Simulation summary

1. cubic Rh$_4$NiPt$_3$Ge$_4$ (space group P-43m): r2SCAN meta-GGA average volume per atom 15.5 Å3/atom
2. orthorhombic MgPd$_5$Ga$_2$ (space group Fmmm): SG4 average volume per atom 14.6 Å3/atom
3. zircon-type EuCrO$_4$: r2SCAN meta-GGA average volume per atom 14.3 Å3/atom [observed: volume 13.76 Å³/atom (diffraction)]
4. rhombohedral MgNi$_3$F$_8$ (space group R-3m): r2SCAN+rVV10 average volume per atom 11.0 Å3/atom
5. UIr3 (space group Pm-3m): DFT (PBEsol) average volume per atom 16.0 Å3/atom [observed: volume 16.28 Å³/atom (diffraction)]
6. orthorhombic Co$_2$Pt$_2$NiAl$_5$ (space group Amm2): HSE12 average volume per atom 13.0 Å3/atom
7. tetragonal YBiSe (space group P4/nmm): DFT (PBEsol) average volume per atom 26.1 Å3/atom
8. orthorhombic AgZn$_4$ (space group Immm): r2SCAN meta-GGA average volume per atom 14.8 Å3/atom
9. trigonal Fr$_3$HF$_2$ (space group P-3m1): r2SCAN meta-GGA average volume per atom 30.7 Å3/atom
10. triclinic Al$_2$Sn$_2$Si$_2$O$_{11}$ (space group P-1): r2SCAN+D3(BJ) average volume per atom 13.9 Å3/atom
11. Ti3Fe2Ru4Si3 (space group Imm2): HISS+SOC average volume per atom 12.4 Å3/atom
12. NaLi3C4N4 (space group Pm): PET-OMat-S+D3(BJ) (machine-learned potential) average volume per atom 17.6 Å3/atom
13. rhombohedral K$_2$PbW$_2$O$_8$ (space group R-3m): HSE06 hybrid DFT average volume per atom 17.4 Å3/atom
14. orthorhombic B$_5$P$_2$AsSb$_2$ (space group Imm2): DFT (PBEsol) average volume per atom 14.3 Å3/atom
15. MnCuGa (space group P-62m): r2SCAN meta-GGA average volume per atom 13.5 Å3/atom
16. CrRu3 (space group P63/mmc): r2SCAN meta-GGA average volume per atom 13.0 Å3/atom
17. rhombohedral ThNF (space group R-3m): r2SCAN+SOC average volume per atom 15.7 Å3/atom
18. orthorhombic Sr$_2$Al$_3$ (space group Cmcm): HSE06 hybrid DFT average volume per atom 29.5 Å3/atom
19. Hg3Zn2Te5 (space group I-4m2): HSE06 hybrid DFT average volume per atom 32.7 Å3/atom
20. orthorhombic Ti$_2$ZnAl$_3$ (space group Cmmm): r2SCAN meta-GGA average volume per atom 15.5 Å3/atom
21. Pd6AgBi (space group P4/mmm): r2SCAN+rVV10 average volume per atom 16.1 Å3/atom
22. tetragonal ordered GaAs$_{0.5}$Sb$_{0.5}$ (space group I-42d): HSE06 hybrid DFT average volume per atom 25.7 Å3/atom
23. monoclinic Al$_4$SeS$_3$Te$_2$ (space group Cm): r2SCAN meta-GGA average volume per atom 26.5 Å3/atom
24. NbRuGe (space group P-6m2): PET-MAD-S 1.6 (machine-learned potential) average volume per atom 15.4 Å3/atom